With r2SCAN meta-GGA, we obtain for BaSrSn2S6 in Imm2 a formation energy of -1.19 eV/atom.
Calculations on ordered Sn0.3125Ge0.4375Si0.25 in P3m1 (+1.5% [1-100]/[11-20] shear strain) with DFT (PBEsol) yield a mean distance to the nearest neighbour of 2.494 Å, a shortest distance from Si to its first shell of neighbours of 2.405 Å and a longest distance from Si to its first shell of neighbours of 2.611 Å.
Calculations on NaAsNI in R3m with PET-MAD-S 1.6 (machine-learned potential) yield a lowest optical phonon at the zone centre (negative if imaginary) of -129.7 cm⁻¹.
Calculations on Cu3Au-type Nb3Si with DFT-LDA (remark: doubtful: the cell is unstable against strain in DFT) yield an elastic constant C11 of 131.5 GPa, an elastic constant C12 of 235.1 GPa and an elastic constant C44 of 82.03 GPa.
With PET-OMat-S (machine-learned potential), we obtain for Pt5CoPdMn in Pmm2 a formation energy of -0.18 eV/atom.
Calculations on NbCoCu in Imma with r2SCAN meta-GGA (remark: doubtful: the cells may be in different spin or electronic states, so their differences needn't come from the stated change) yield a density of 8.941 g/cm³, a mean distance to the nearest neighbour of 2.528 Å, a lattice constant a of 4.768 Å, a lattice constant b of 4.798 Å, a lattice constant c of 6.995 Å and a mean distance from the Nb site to its 16 nearest neighbours of 2.868 Å.
With PET-OMAD-S (machine-learned potential), we obtain for CuW3Ti2 in C2 (at 12 GPa) a volume of 14.4 Å³/atom.
With GFN1-xTB (tight binding), we obtain for silicon carbide (SiC) in P-6m2 (-2% [1-100] uniaxial strain) (remark: without LO-TO splitting) a highest zone-center phonon frequency of 920 cm-1. Experiment gives unstrained SiC (3-layer polytype, F-43m) a highest zone-centre phonon of 795 cm⁻¹ (Raman).
With r2SCAN meta-GGA, we obtain for BiAu3 in Fm-3m a lowest optical phonon at the zone centre (negative if imaginary) of 30.86 cm⁻¹.
With r2SCAN meta-GGA, we obtain for ordered Al0.75In0.25N in Cm (+1.5% strain along the [010] axis, no transverse cell relaxation) an energy relative to the unstrained cell of 2.577 meV/atom and a uniaxial stress, positive in tension of 4.963 GPa.
Calculations on SnVS4 in Cmmm (at 3 GPa) with DFT (PBEsol) yield a net magnetic moment of 0.17 μB/atom.
Calculations on PbCaF4 in R-3m with SevenNet-l3i5 (machine-learned potential) yield an elastic constant C44 of 36.25 GPa, a Poisson's ratio (Hill average) of 0.318, a longitudinal speed of sound in a polycrystal of 4.374 km/s, a transverse speed of sound in a polycrystal of 2.257 km/s and an elastic Debye temperature of 298.9 K.